Simulation summary

At the HSE level, 2H-CuInO2 shows a calculated direct gap Eg,dir of 2.416 eV.
According to GGA-PBE, rutile-type ZrO2 has a calculated direct gap Eg,dir of 3.659 eV. In the lab, ZrO2 (monoclinic, P21/c) shows a smallest direct gap of 5.3 eV (electron energy loss spectroscopy).
According to GGA-PBE, TiIrO3 in R3c has a cell volume per atom of 11 Å3/atom.
At the GFN1-xTB (tight binding) level, GeBi4Te7 in P-3m1 (at 1 GPa) shows a cell volume per atom of 28 Å3/atom.
At the GGA-PBEsol level, GaAl2P3 in P3m1 (-2.4% biaxial strain in the (0001) plane) shows a hole effective mass mh* harmonically averaged over directions of 0.299 mₑ.
At the r²SCAN+D3(BJ) level, Ca3Ag3P2Bi in P-6 shows a calculated band gap of 0.0 eV.
According to GGA-PBE, Ti2GaAl in Cmmm has a cell volume per atom of 16 Å3/atom.
At the TASK level, ScBiO2Te in I4mm (-2% biaxial strain in the (110) plane) shows a calculated band gap of 1.5 eV.
At the PET-OMat-S (machine-learned potential) level, CuFeP in P-62m shows a formation enthalpy of -0.1 eV/atom.
According to GGA-PBE, CoPt2Cu in I-4m2 (remark: doubtful: it includes the strain energy of another functional's geometry) has a formation enthalpy of 0.0 eV/atom.
At the GGA-PBE level, ordered Ba0.5Ca0.5MnO3 in Fm-3m (remark: not the ground state) shows a net magnetic moment μ of 0.6 μ_B/atom.
At the GGA-PBEsol level, CaZrO3 in P4mm shows a formation enthalpy of -3.3 eV/atom. Experiment gives CaZrO3 (Pnma) a formation enthalpy of -1776 kJ/mol, or -3.682 eV/atom (powder, 298.15 K, hydrofluoric acid solution calorimetry).
At the PET-OMAD-S (machine-learned potential) level, HfScTi2Si4 in Pm shows an incompressibility of 134 GPa.
According to MACE-MPA-0 (machine-learned potential), BiScAl2O6 in I-42m has a cell volume per atom of 10 Å3/atom.
At the rigid-ion Morse (force field) level, ordered Mg0.2Zn0.8O in P3m1 (+1% biaxial strain in the (0001) plane) shows a cell volume per atom of 12 Å3/atom.
According to GGA-PBEsol, Pb2TiSiO6 in P4/mmm (remark: doubtful: it includes the strain energy of another functional's geometry) has a formation enthalpy of -2.2 eV/atom.
According to rSCAN, cubic LaAlO3 in Pm-3m (+2.4% biaxial strain in the (111) plane) (remark: doubtful) has a hole effective mass mh* harmonically averaged over directions of 0.937 mₑ.
According to PBE+D3(BJ), WSTe in P-6m2 (+1.2% biaxial strain in the (0001) plane) has a calculated band gap of 0.0 eV.
According to PET-OMat-S (machine-learned potential), Pt6GeSi2 in P-6 has a Voigt–Reuss–Hill shear modulus of 38.43 GPa, an aggregate Young's modulus Y (VRH) of 108.1 GPa, an elastic stiffness coefficient c11 of 251.5 GPa, an elastic stiffness coefficient c12 of 208.0 GPa, an elastic stiffness coefficient c13 of 156.6 GPa and an elastic stiffness coefficient c33 of 217.3 GPa.
According to GGA-PBEsol, ordered W0.6Mo0.4N in Cm (-0.5% biaxial strain in the (100) plane) has a cell volume per atom of 10 Å3/atom.
According to r²SCAN, LuYO3 in P63/mmc has an electron effective mass of 0.41 mₑ.
At the r²SCAN level, La2Y2Si3 in P-6m2 (at 3 GPa) shows a cell volume per atom of 30 Å3/atom.
According to LDA (VWN), NaHg3 in Pm-3m (on the lattice of NaPb3) has a D(E) averaged from about 0.2 eV below to about 0.2 eV above EF of 0.343 states/eV per atom.
At the r²SCAN level, alpha-PbO2-type SnO2 in Pbcn (-2.25% uniaxial strain along [100], other dimensions held) (remark: without LO-TO splitting) shows a top zone-centre optical mode of 769 cm-1. In the lab, unstrained SnO2 (rutile, P42/mnm) shows a highest zone-centre phonon of 782 cm⁻¹ (single crystal, B2g, Raman active).